When cubic Mn3Fe4F18 (space group I-43m, No. 217) is calculated with r2SCAN+U+rVV10, the compression modulus is 113 GPa. We ran r²SCAN on chalcopyrite copper aluminium disulphide (space group I-42d, No. 122) and found that its compression modulus is 88 GPa. In experiments on it, the bulk modulus is 99 GPa (300 K, X-ray diffraction under pressure). We ran r²SCAN on cubic BaSrAlNbO6 (space group F-43m, No. 216) and found that its compression modulus is 180 GPa. We ran r2SCAN+rVV10 on antiperovskite Ba3SnO and found that its compression modulus is 43 GPa. We ran r²SCAN on cubic TaRe2Al (space group Fm-3m, No. 225) and found that its compression modulus is 263 GPa. When monoclinic ZnFeOCl3 (space group P21/c, No. 14) is calculated with r2SCAN+U+rVV10, the compression modulus is 14 GPa. When orthorhombic Ce2Mn3CoB12 (space group Pmm2, No. 25) is calculated with r²SCAN, the compression modulus is 214 GPa. When trigonal WMo6Re2C9 (space group P321, No. 150) is calculated with r²SCAN, the compression modulus is 388 GPa. When tetragonal Na3SiB3O8 (space group P-4, No. 81) is calculated with r²SCAN, the compression modulus is 129 GPa. When La2FeTiSiN3 (space group P21/m) is calculated with r²SCAN, the compression modulus is 109 GPa. When cubic Na3Mg2Mo3O8 (space group I213, No. 199) is calculated with r2SCAN+U, the compression modulus is 133 GPa. When rhombohedral CrRuTcO6 (space group R3, No. 146) is calculated with r2SCAN+U, the compression modulus is 162 GPa. We ran r²SCAN on rhombohedral Cd4TlAs3 (space group R-3m, No. 166) and found that its compression modulus is 41 GPa. When tetragonal Cs2SbH (space group I4mm, No. 107) is calculated with r2SCAN+rVV10, the compression modulus is 10 GPa. We ran r²SCAN on rock-salt strontium monoselenide (space group Fm-3m, No. 225) (no spin) and found that its compression modulus is 45 GPa. As measured, SrSe (rock-salt, Fm-3m) has a bulk modulus of 43 GPa. We ran r2SCAN+U on SrAcFeTaO6 (space group P-1) and found that its compression modulus is 147 GPa. When hexagonal Li4Ga3AlGe4 (space group P63mc, No. 186) is calculated with r²SCAN, the compression modulus is 61 GPa. We ran r²SCAN on rhombohedral PtAlO2 (space group R-3m, No. 166) and found that its compression modulus is 239 GPa. When orthorhombic Lu2BeO4 (space group Fddd, No. 70) is calculated with r²SCAN, the compression modulus is 171 GPa. When orthorhombic Fe4OTe5 (space group Pmc21, No. 26) is calculated with r²SCAN, the compression modulus is 17 GPa. When BaTi(BO3)2 (space group R-3) is calculated with r2SCAN+rVV10, the compression modulus is 110 GPa. When monoclinic silver orthovanadate is calculated with r²SCAN, the compression modulus is 71 GPa. When cubic Re3Co (space group Pm-3n, No. 223) is calculated with GGA-PBEsol, the compression modulus is 364 GPa. When cubic V3Mn3C (space group Fd-3m, No. 227) is calculated with r²SCAN, the compression modulus is 146 GPa. When tetragonal HfNb2MoS2 (space group P4mm, No. 99) is calculated with MS2, the compression modulus is 75 GPa. When rhombohedral Ca2Mg3CdNiS7 (space group R3m, No. 160) is calculated with r²SCAN, the compression modulus is 77 GPa. We ran r²SCAN on orthorhombic MoMnC (space group Pna21, No. 33) and found that its compression modulus is 191 GPa. We ran r²SCAN on orthorhombic Ir2OsO6 (space group Pnnm, No. 58) and found that its compression modulus is 301 GPa. We ran r2SCAN+rVV10 on orthorhombic CsNdCdTe3 (space group Cmcm, No. 63) and found that its compression modulus is 21 GPa. We ran r²SCAN on Nb5O7 (space group Pmm2) and found that its compression modulus is 217 GPa. We ran r2SCAN+U on rhombohedral CuBO3 (space group R-3c, No. 167) and found that its compression modulus is 181 GPa. We ran r²SCAN on PoO2 (space group Fm-3m) and found that its compression modulus is 185 GPa.